DFT results

GGA-PBEsol gives cobalt monoboride [P-6m2, hexagonal] an atomic volume of 8.1 Å3/atom. Experiment gives CoB (Pnma) a volume of 7.86 Å³/atom (diffraction).
GLLB-SC predicts that TiPdSi [F-43m, cubic] has a calculated E_gap of 0.96 eV.
rVV10 predicts that Sr2N2H [C2/c, monoclinic] has a DOS within ~0.4 eV of EF of 0.420 states/eV per atom.
r²SCAN gives Hf3Mo2WN6 [R32, rhombohedral] a formation energy of -0.98 eV per atom.
PBEsol+D4 predicts that MgCdAl4O8 [F-43m, cubic] has a bulk modulus B0 of 193 GPa.
DFT-LDA gives Nb3Si5As [C2, monoclinic] a formation energy of -0.59 eV per atom.
GGA-PBEsol gives CsRb2MgBr5 [Immm, orthorhombic] (under biaxial strain of -0.75% in the (100) plane) (remark: without LO-TO splitting) an ω_max(Γ) of 233 cm⁻¹.
HSE predicts that Li2LaInTe4 [P2/m, monoclinic] has a calculated minimum direct band gap of 0.645 eV.
r²SCAN gives In2Al5P3As4 [R3m, rhombohedral] an atomic volume of 23.3 Å3/atom.
r²SCAN gives SrInAgSe3 [Cmcm] (remark: without LO-TO splitting) an ω_max(Γ) of 184 cm⁻¹.
HSE gives ScGaAl2N4 [Pm, monoclinic] (under biaxial strain of -1.5% in the (100) plane) a calculated minimum direct band gap of 4.638 eV.
r²SCAN predicts that titanium monoaluminide [Pmma, orthorhombic] has a dimensionless electron–phonon coupling λel-ph of 0.342 and an electronic mean free path ℓ at 300 K of 4.704 nm.
HSE06+D3(BJ) predicts that AlSbSiSe [P3m1, trigonal] has a calculated E_gap of 1.55 eV.
r²SCAN predicts that Cs2Li4BiSb [Pmm2, orthorhombic] (remark: without LO-TO splitting) has an ω_max(Γ) of 390 cm⁻¹.
GGA-PBEsol gives RbK4AuBi2 [R-3m] (remark: without LO-TO splitting) an ω_max(Γ) of 146 cm⁻¹.
GGA-PBEsol gives ZnCd3STe3 [R3m] (remark: doubtful: the gap is so narrow that the bands may be inverted) an average electron effective mass of 0.06 m_e.
PBEsol+D3(BJ) predicts that β-cristobalite-type GeO2 [I-42d] has a calculated minimum direct band gap of 4.334 eV. In the lab, GeO2 (rutile, P42/mnm) shows a band gap of 4.68 eV (10 K, optical absorption).
LMBJ gives ordered AlP0.2Sb0.8 [I-4, tetragonal] (keeping the Ga5PSb4 lattice) a calculated minimum direct band gap of 2.059 eV.
PBEsol+DMFT gives LaRhP [P63/mmc, hexagonal] a largest paramagnetic-state d-shell local moment at long times of 0.063 μ_B, a maximum equal-time d-shell moment of 1.185 μ_B and a ratio of the quasiparticle effective mass to the band mass of 1.079.
evGW0@r2SCAN predicts that Cd2HgZnS4 [R3m, rhombohedral] has a calculated E_gap of 1.56 eV.
SevenNet-l3i5+D3(BJ) (machine-learned potential) predicts that Sr2OsO6 [P-3] has a formation energy of -1.92 eV per atom.
r²SCAN gives Ti3TaNb2W3Al3 [Cmm2] an atomic volume of 16.5 Å3/atom.
r²SCAN gives Nb3VZn2C2 [P3m1] (remark: doubtful) a bulk resistivity at room temperature of 80.5 μΩ·cm.
PET-OMAD-S (machine-learned potential) gives MgLaAuP2 [P3m1, trigonal] a shear modulus (VRH average) of 36.21 GPa, a Hill-averaged Young's modulus of 94.57 GPa, a stiffness matrix element C11 of 141.4 GPa, a stiffness matrix element C12 of 54.64 GPa, a stiffness matrix element C13 of 53.49 GPa and a stiffness matrix element C33 of 125.4 GPa.
r²SCAN gives InAl2P2Sb [I-4m2, tetragonal] a hole effective mass (harmonic mean over directions) of 0.243 m_e.
GGA-PBEsol predicts that SrRu2SiP [I4mm] has an atomic volume of 17.3 Å3/atom.
r²SCAN gives CuAgGa2Br8 [C2] (at 4.5 GPa) a distance from Ag to its farthest first-shell neighbor of 2.602 Å and a ΔV/V of -19.86 %.
r2SCAN+D3(BJ)-ATM predicts that AlIn3N2PAs [P1, triclinic] (under uniaxial strain of -3% in the [001] direction) has a calculated E_gap of 0.60 eV.
GGA-PBEsol predicts that MnP-type WP [Pnma] (-2% uniaxial strain along [100]) has an atomic volume of 14.2 Å3/atom. Experimentally, unstrained WP (Pnma) has a volume of 14.39 Å³/atom (diffraction).
GGA-PBEsol gives ordered HgS0.625Te0.375 [P3m1, trigonal] a shear modulus (VRH average) of 13.93 GPa, a Hill-averaged Young's modulus of 38.25 GPa, a stiffness matrix element C11 of 69.72 GPa, a stiffness matrix element C12 of 42.74 GPa, a stiffness matrix element C13 of 36.47 GPa and a stiffness matrix element C33 of 79.24 GPa.
HSE gives Pd2NiGa [P4/mmm] a vt (polycrystal) of 2.584 km/s and a Debye temperature from elastic wave velocities of 359.1 K.
HSE predicts that YW2B6 [P6/mmm, hexagonal] has a DOS within ~0.2 eV of EF of 0.366 states/eV per atom.